* trigonal AlCu2O4Sc (P-3m1, trigonal), on the lattice of ScCu2GaO4: GGA-PBE lowest optical phonon at the zone centre (negative if imaginary) 66.16 cm⁻¹, mean electronic relative permittivity 5.580, long-wavelength refractive index (mean over directions) 2.362, birefringence (extraordinary less ordinary index) -0.200
* trigonal ordered CdS0.375Te0.625 (P3m1, trigonal), +2% uniaxial strain along [0001]: PET-OMat-S (machine-learned potential) energy relative to the unstrained cell 2.122 meV/atom, uniaxial stress, positive in tension 1.058 GPa
* monoclinic ordered Ga1.5Al0.5O3 (Cm, monoclinic), at 4 GPa: GGA-PBE volume 10.5 Å³ per atom
* Pd2GeSi (Pmn21): GGA-PBEsol volume 15.2 Å³ per atom
* VGeSi (F222), +2.4% biaxial strain in the (010) plane: revPBE density of states within about 0.2 eV of the Fermi level 0.709 states/eV per atom
* Ac2ZnSn (Fm-3m), -0.5% biaxial strain in the (001) plane: GGA-PBEsol lowest optical phonon at the zone centre (negative if imaginary) 85.09 cm⁻¹
* monoclinic InN3Y2 (C2/m, monoclinic): GGA-PBE hole mass (harmonic mean over directions) 0.871 m_e
* FeS, sheet: GGA-PBEsol (remark: doubtful: the cells may be in different spin or electronic states, so their differences needn't come from the stated change) work function 4.88 eV
* monoclinic Al3InN8Sc4 (C2/m, monoclinic), +1% uniaxial strain along [100], other dimensions held: GGA-PBE computed smallest direct gap 1.518 eV
* orthorhombic BrCl2Cs3 (Immm, orthorhombic): WC (remark: doubtful) hole mass (harmonic mean over directions) 1.614 m_e
* tetragonal ordered Mg0.2Hg0.8S (I-4, tetragonal), -1.5% uniaxial strain along [110]: GGA-PBEsol volume 24.8 Å³ per atom
* tetragonal CCo4Mn4N (P4/mmm, tetragonal), at 1.5 GPa: r²SCAN magnetic moment 2.05 μB per atom
* hexagonal B2Co3Lu (P6/mmm, hexagonal): GGA-PBEsol density 10.05 g/cm³, mean distance to the nearest neighbour 2.182 Å, lattice constant a 4.882 Å, lattice constant c 2.989 Å, mean distance from the Co site to its 4 nearest neighbours 2.054 Å; vs experimental value: a = 4.959, c = 3.035 Å (diffraction)
* rhombohedral As2BGa (R3m, rhombohedral), at 12 GPa: GGA-PBE lattice constant a 3.581 Å, lattice constant c 18.14 Å, density 5.696 g/cm³, mean distance to the nearest neighbour 2.129 Å, shortest distance from B to its first shell of neighbours 2.025 Å, longest distance from B to its first shell of neighbours 2.154 Å
* monoclinic Cd2MgO6Zn3 (Cm, monoclinic), +2% biaxial strain in the (100) plane, other dimensions held: PW91 hole mass (harmonic mean over directions) 0.418 m_e, energy relative to the unstrained cell 7.787 meV/atom, mean in-plane stress, positive in tension 4.509 GPa
* PbFCl-type OSZr, +0.75% biaxial strain in the (001) plane: GGA-PBE hole mass (harmonic mean over directions) 0.474 m_e, energy relative to the unstrained cell 1.446 meV/atom, mean in-plane stress, positive in tension 2.324 GPa